| Crystal | Space group | measured | Theory | Modulus of rigidity [GPa] | Young's modulus [GPa] |
|---|---|---|---|---|---|
| tetragonal Cu<sub>4</sub>LiO<sub>5</sub> | I4/m | - | PBEsol | 54 | 146 |
| trigonal C<sub>8</sub>PbSnTi<sub>7</sub>V<sub>2</sub> | P3m1 | - | r2SCAN | 84 | 212 |
| In2Nb5N6 | P-6m2 | - | r2SCAN | 76 | 197 |
| tetragonal Ba<sub>3</sub>Lu<sub>2</sub>O<sub>6</sub> | I4/mmm | - | r2SCAN | 42 | 111 |
| X1-lutetium monosilicate | - | Lu2SiO5 (C2/c): shear modulus 71 GPa (polycrystal, 295 K, impulse excitation), Young's modulus 176 GPa (polycrystal, 295 K, impulse excitation) | r2SCAN | 57 | 148 |
| monoclinic tin monoarsenide (SnAs) | C2/m | - | r2SCAN+rVV10 | 22 | 54 |
| La4RhTe3 | P2/c | - | r2SCAN+rVV10 | 24 | 61 |
| luzonite AlAs<sub>4</sub>Ga<sub>3</sub> | P-43m | - | r2SCAN | 47 | 116 |
| orthorhombic AlGaTe<sub>2</sub> | Cmc2<sub>1</sub> | - | r2SCAN+rVV10 | 13 | 33 |
| tetragonal Cs<sub>2</sub>PdS<sub>12</sub>Si<sub>5</sub> | I4/mcm | - | r2SCAN | 4 | 11 |
| manganese metatitanate-I | - | - | r2SCAN+U | 69 | 183 |
| rhombohedral Au<sub>5</sub>C<sub>4</sub>Ta<sub>6</sub> | R-3m | - | r2SCAN | 85 | 224 |
| tetragonal BiNbNi<sub>4</sub> | P4/nmm | - | r2SCAN | 40 | 102 |
| Sr4Ta2O9 | P-3c1 | - | r2SCAN | 42 | 112 |
| orthorhombic C<sub>3</sub>Mg<sub>2</sub>N<sub>7</sub>Sc<sub>2</sub>Zr<sub>6</sub> | Cmmm | - | r2SCAN | 173 | 413 |
| Gd₃Si₂O₈Br | #46 | - | r2SCAN | 53 | 137 |
| Sm6Ge2RuS14 | P21 | - | r2SCAN | 36 | 91 |
| CaY4N4 | P2/m | - | r2SCAN | 79 | 193 |
| Hf7SnO16 | P1 | - | r2SCAN | 91 | 238 |
| triclinic S<sub>2</sub>Sc | P-1 | - | r2SCAN | 34 | 87 |
| MoRe7Al4 | Cm | - | r2SCAN | 146 | 370 |
| orthorhombic MoSeTe | Pnnm | - | r2SCAN+rVV10 | 30 | 74 |
| In3AlO6 | Ia-3 | - | r2SCAN | 79 | 208 |
| orthorhombic IrPtRh | Pmmn | - | r2SCAN | 148 | 382 |
| Pd5AlI2 | I4/mmm | - | r2SCAN | 19 | 46 |
| monoclinic Sc<sub>25</sub>Te<sub>36</sub> | C2/m | - | r2SCAN+rVV10 | 25 | 62 |
| tetragonal Al<sub>2</sub>As<sub>4</sub>GeZn | P-42m | - | r2SCAN | 44 | 110 |
| orthorhombic Ca<sub>3</sub>O<sub>4</sub>V | Cmmm | - | r2SCAN+U | 89 | 218 |
| cubic LaN<sub>4</sub>Zr<sub>2</sub> | Fd-3m | - | r2SCAN | 47 | 128 |
| monoclinic Au<sub>2</sub>GeP<sub>3</sub> | P2/c | - | r2SCAN | 39 | 102 |
| orthorhombic GeO<sub>6</sub>Sr<sub>3</sub> | Pbcn | - | r2SCAN | 35 | 91 |
| tetragonal STa<sub>7</sub> | P4/nmm | - | r2SCAN+D4 | 65 | 165 |